## Ge5Si3C6 (Cm)
MS-PBEl results
calculated energy gap: 0.00 eV

## CaMgS2 (P4/mmm), +1.2% biaxial strain in the (001) plane
LC-ωPBE results
calculated energy gap: 8.09 eV

## Bi2Sb2S3Te3 (R-3m), +6.75% shear strain between [1-100] and [0001]
r2SCAN+D3(BJ) results
calculated energy gap: 0.00 eV

## GaSn3C3N (No. 6)
LAK results
calculated energy gap: 1.19 eV

## CdZn2S2Se (No. 119), at 1 GPa
LDA results
calculated energy gap: 1.15 eV

## Si4Ge3C (No. 215)
TM results
calculated energy gap: 0.00 eV

## TaV2N3 (No. 123)
HSE06 results
calculated energy gap: 0.00 eV

## La2AsS (No. 123)
HSE06 results
calculated energy gap: 0.00 eV

## NaIrTe2 (R3m)
PBEsol0 results
calculated energy gap: 1.61 eV

## KPt2As2 (No. 139), on the lattice of KCo2As2
HSE06 results
calculated energy gap: 0.00 eV

## CuAlI4 (No. 82)
TPSSh results
calculated energy gap: 3.59 eV

## AlB4N5 (No. 44)
HSE06 results
calculated energy gap: 4.69 eV

## CaTiPt2Ge (No. 119)
HISS results
calculated energy gap: 0.00 eV

## TiWTaC3 (Imm2)
HSE06 results
calculated energy gap: 0.00 eV

## GeSiC (No. 156), at 6 GPa
PBEsol+SOC results
calculated energy gap: 0.00 eV

## TaNbCrRu (P4mm)
HSE06 results
calculated energy gap: 0.00 eV

## LiAgAl2Se4 (No. 121)
HSE06 results
calculated energy gap: 2.57 eV

## Mg2Sc2MoWO8 (C2/m), +0.75% uniaxial strain along [010]
HSE06 results
remark: not the ground state
calculated energy gap: 1.81 eV

## WPd3 (Fmmm)
vdW-DF3-opt1 results
calculated energy gap: 0.00 eV

## ZnSiPSb (I212121), on the lattice of ZnSiPAs
r2SCAN results
calculated energy gap: 0.56 eV

## GaAl2N3 (No. 186), +1% biaxial strain in the (0001) plane
HSE06 results
calculated energy gap: 4.52 eV
measured: GaAl2N3 (alloy, P63mc): band gap 4.87 eV (film, optical transmittance and reflectance)

## rhombohedral barium metatitanate
HSE06 results
calculated energy gap: 4.13 eV
measured: BaTiO3 (tetragonal, P4mm): band gap 3.2 eV

## CoTeI (No. 59), at 3 GPa
HSE06 results
calculated energy gap: 0.00 eV

## C2F6S (P21/m), at 4 GPa
r2SCAN+D3(BJ) results
calculated energy gap: 5.35 eV